Computed values

Calculations on cubic BaFeO$_{3}$ (space group Pm$\bar{3}$m) (external pressure of 1.5 GPa) with DFT (PBEsol) yield a magnetization M of 0.69 μB per atom. Experiment gives BaFeO3 (cubic perovskite, Pm-3m) at ambient pressure a saturation moment per atom of 0.7 μB (powder, in a saturating field, magnetisation).
With DFT (r2SCAN), we obtain for niobium hemicarbide (Nb$_{2}$C) (space group P$\bar{3}$m1) (+2.4% equibiaxial strain in (10$\bar{1}$0)) a cell length c of 5.093 Å, a density of 7.549 g/cc, a mean distance to the closest neighbouring atom of 2.182 Å, a minimum first-shell distance around Nb of 2.182 Å, a distance from niobium to the furthest atom in its first coordination sphere of 2.226 Å and an ε$_{zz}$ (z normal to the (10$\bar{1}$0) plane) of -1.837 %. As measured, unstrained Nb2C (Mo2C type, P-3m1) has a = 3.122, c = 4.964 Å and a density of 7.85 g/cm³ (x-ray).
With SevenNet-0 (machine-learned potential), we obtain for HgMn$_{3}$S$_{2}$Se$_{2}$ (space group R3m) (remark: not the ground state) an elastic stiffness constant C$_{44}$ of 10.96 GPa, a Poisson's ratio (Voigt–Reuss–Hill average) of 0.389, a longitudinal sound velocity v$_{l}$ (polycrystalline) of 3.796 km s⁻¹, a shear sound speed (polycrystalline) of 1.619 km s⁻¹ and a Θ$_{D}$ (elastic) of 185.2 K.
Calculations on HfNbO4 (space group I-4m2) (at 4 GPa) with DFT (r2SCAN) yield a bulk resistivity × MFP, c direction of 135.9 10⁻¹⁶ Ω m².
Calculations on AgGa$_{2}$PdTi$_{2}$ (space group P$\bar{6}$m2) (external pressure of 12 GPa) with DFT (PBEsol) yield a lowest optical-branch frequency at the BZ center (negative for an imaginary mode) of 81.65 cm⁻¹.
With DFT-LDA, we obtain for AlSc$_{3}$ (space group Pm$\bar{3}$m) a volume of 20.1 Å³/atom.
With PET-MAD-S 1.6 (machine-learned potential), we obtain for Pb$_{2}$SSe$_{2}$Sn (space group P$\bar{3}$m1) (-1% equibiaxial strain in (10$\bar{1}$0)) a strain energy E$_{s}$ of 1.184 meV per atom and a mean biaxial stress (tension positive) of -0.715 GPa.
Calculations on W2N (space group P63/mmc) with DFT (r2SCAN) (remark: without LO-TO splitting) yield a highest-frequency Γ mode without LO–TO splitting of 575 cm⁻¹.
Calculations on HfNb$_{5}$ (space group Cmmm) with hybrid DFT (HSE06) yield an E$_{f}$ of 0.06 eV/atom.
With hybrid DFT (HSE06), we obtain for ScSiZr$_{2}$ (space group I$\bar{4}$m2) a lowest optical-branch frequency at the BZ center (negative for an imaginary mode) of 114.4 cm⁻¹.
With PET-OMAD-S (machine-learned potential), we obtain for GaAlIn2Se4 (space group No. 1) an E$_{f}$ of -0.51 eV/atom.
With DFT (r2SCAN), we obtain for Cd2Sn2NAs3 (space group C2) a lowest optical-branch frequency at the BZ center (negative for an imaginary mode) of 50.70 cm⁻¹.
Calculations on Ni$_{2}$Si$_{2}$Ta (space group I4/mmm) with DFT (r2SCAN) yield a volume of 12.6 Å³/atom.
Calculations on PdTiZr (space group Cmcm) with DFT (r2SCAN) yield a DOS near E$_{F}$ (about ±0.4 eV) of 0.710 states/eV per atom, a max. Γ phonon freq. (computed cell) of 268.3 cm⁻¹ and a mixing enthalpy with respect to I4/mmm Zr$_{2}$Pd and I4/mmm Ti$_{2}$Pd of 39.29 meV per atom.
Calculations on CoRbSe$_{2}$ (space group I$\bar{4}$m2) with DFT (r2SCAN) yield a volume of 25.2 Å³/atom.
With DFT (r2SCAN), we obtain for HfIr$_{2}$Y (space group P4/mmm) a calculated band gap of 0.00 eV.